| compound | symmetry | case | method | remark | result | measured |
|---|---|---|---|---|---|---|
| CaGeF4 | P4/nmm | - | PET-MAD-S 1.6+D3(BJ) (machine-learned potential) | - | lowest optical phonon frequency at Γ (imaginary shown as negative) -134.0 cm-1 | - |
| V2Se5 | Pbam | at 10 GPa | DFT-PBEsol | - | a-axis lattice constant 7.538 Å; b-axis lattice constant 8.833 Å; lattice parameter c 3.990 Å; mass density 6.209 g/cm3; ⟨d_NN⟩ 2.312 Å; d_avg (Se site to first-shell neighbours) 2.325 Å | - |
| Au5Ag3Sn8 | P-3m1 | - | DFT-PBE | - | electronic DOS in a window of about ±0.4 eV centered on the Fermi energy 0.355 states/eV per atom | - |
| W5Mo2N7 | P-6m2 | - | LAK | - | electronic DOS in a window of about ±0.4 eV centered on the Fermi energy 0.513 states/eV per atom | - |
| TiSnS4 | P-3m1 | +2.4% (0001) biaxial strain | PBEsol0 | doubtful: the step to a band edge, which was taken from another method's bands, may not hold here | theoretical direct band gap 1.714 eV | - |
| ordered MnSe0.5Te0.5 | P-6m2 | - | MACE-MPA-0 (machine-learned potential) | without LO-TO splitting | highest-frequency Γ mode without LO–TO splitting 162 cm-1 | - |
| WPI | P-6m2 | - | DFT (LDA) | - | volume 19.6 Å³ per atom | - |
| KFe2Al9 | P6/mmm | - | DFT-PBE | - | formation energy from the elements -0.19 eV atom⁻¹ | - |
| Gd2O3 | C2/m | - | DFT-PBE | - | formation energy from the elements -3.44 eV atom⁻¹ | Gd2O3 (Ia-3): formation enthalpy -1819.6 kJ/mol (298.15 K) |
| CaSrHfZrO6 | F-43m | - | DFT-PBE | - | volume 14.2 Å³ per atom | - |
| ordered NiP0.5As0.5 | P-6m2 | +3% (0001) biaxial strain | DFT-PBEsol | - | lowest optical phonon frequency at Γ (imaginary shown as negative) 73.58 cm-1 | - |
| PbSn4S5 | I4/mmm | - | DFT-HSE06 | doubtful: the gap is so narrow that the bands may be crossed or inverted | theoretical direct band gap 0.125 eV | - |
| Mn2Al2PbSn | P4mm | - | DFT (LDA) | - | mass density 8.062 g/cm3; ⟨d_NN⟩ 2.575 Å; a-axis lattice constant 4.074 Å; lattice parameter c 6.076 Å; average distance from the Sn site to its 9 nearest neighbors 2.803 Å | - |
| Y2O3 | R-3c | - | DFT-PBEsol | doubtful: it includes the strain energy of another functional's geometry | formation energy from the elements -3.60 eV atom⁻¹ | Y2O3 (cubic, Ia-3): formation enthalpy -1905 kJ/mol (298 K) |
| BiSb | Fm-3m | - | DFT-PBE | - | avg. Fermi velocity v_F 7.270 10⁵ m/s | - |
| ordered Si2.5Ge0.5C2 | R3m | - | rev-vdW-DF2 | - | formation energy from the elements -0.03 eV atom⁻¹ | - |
| ordered Cd0.25Zn0.75Te | P3m1 | +2.4% (0001) biaxial strain | DFT-PBEsol | - | volume 30.5 Å³ per atom | - |
| Nb2Mo2S5Se3 | - | 2D form | PBEsol+SOC | - | work function φ 5.80 eV | - |
| InGaAlN3 | P3m1 | -2.4% [0001] uniaxial strain | DFT-PBE | - | theoretical direct band gap 0.977 eV | - |
| antiperovskite Yb3SnO | Pm-3m | - | MACE-MPA-0 (machine-learned potential) | - | volume 22.0 Å³ per atom | volume 22.63 Å³/atom (diffraction) |
| rhombohedral Sb | R-3m | +2% (0001) biaxial strain | SCAN | - | strain energy 7.869 meV/atom; average in-plane normal stress (+ tensile, − compressive) 2.056 GPa | - |
| HgBe3S3Se | P3m1 | - | DFT-r2SCAN | - | bulk modulus B 79 GPa | - |
| MgAl2SiO6 | P-6m2 | at 3 GPa | revPBE | - | volume 9.8 Å³ per atom | - |
| PbVSe3 | Pm-3m | - | r2SCAN+rVV10 | not the ground state; doubtful | largest atomic spin magnetic moment 1.613 Bohr magnetons | - |